Calculated properties

compound	symmetry	method	result	experiment
BiScO3	R3m	PBEsol	mean atomic volume 14.4 Å³/atom	BiScO3 (C2): volume 13.73 Å³/atom (diffraction)
Li₂PdI₆	I4/mmm	r2SCAN	density of states within about 0.2 eV of the Fermi energy 0.046 states/eV per atom	-